Task: estimate the DFT (PBEsol) result for monoclinic CGe3 (No. 12).
Answer: mean atomic volume 16.8 A^3/atom

Task: estimate the PET-OMat-S (machine-learned potential) result for NiGa2Se4 (I-42m).
Answer: formation enthalpy -0.41 eV atom⁻¹

Q: What does DFT (PBEsol) give for wurtzite MgTe (biaxial ε_∥ = -0.75%, (0001) plane)?
A: The mean atomic volume is 33.1 A^3/atom.
As measured, unstrained MgTe (P63mc) has a volume of 33.00 Å³/atom (diffraction).

Task: estimate the mTASK result for hexagonal BeNaP (No. 187).
Answer: hole effective mass (harmonic mean over directions) 0.428 mₑ

Task: estimate the r2SCANh result for monoclinic MgS4W (No. 13) (remark: doubtful).
Answer: calculated energy gap 0.49 eV

Task: estimate the DFT-LDA result for rhombohedral N2O2Pt (No. 166) (at 1 gigapascals) (remark: without LO-TO splitting).
Answer: top zone-centre optical mode 2384 cm^-1

Task: estimate the PET-MAD-S 1.6 (machine-learned potential) result for orthorhombic ordered Cd0.6Hg0.4S0.8Te0.2 (No. 44) (+3% (100) biaxial strain, out-of-plane dimension fixed).
Answer: frequency of the lowest Γ-point optical mode (negative values denote imaginary frequencies) 16.66 cm^-1

Task: estimate the DFT (PBEsol) result for Rb2HfCl2I4 (C2/m).
Answer: mean atomic volume 36.7 A^3/atom

Q: What does HSE06 hybrid DFT give for monoclinic BaCd2K2O4 (No. 12)?
A: The formation enthalpy is -1.44 eV atom⁻¹.

Q: What does DFT-LDA give for rhombohedral I6Rb3Y (No. 148) (remark: doubtful)?
A: The electron band mass is 1.19 mₑ.

Q: What does DFT (PBEsol) give for tetragonal Co4Mo (No. 87)?
A: The v_t (polycrystal) is 3.477 km s⁻¹ and the θ_D from elastic constants is 518.1 K.

Task: estimate the PET-OMAD-S+D3(BJ) (machine-learned potential) result for CdI2-type HfS2.
Answer: average κ_L at 300 K 12.05 W/m·K, in-plane (⊥ c) lattice thermal conductivity at 300 K 16.18 W/m·K, phonon thermal conductivity along the c-axis at 300 K 3.779 W/m·K and direction-averaged lattice contribution to the thermal conductivity at 300 K with every element isotopically pure 12.15 W/m·K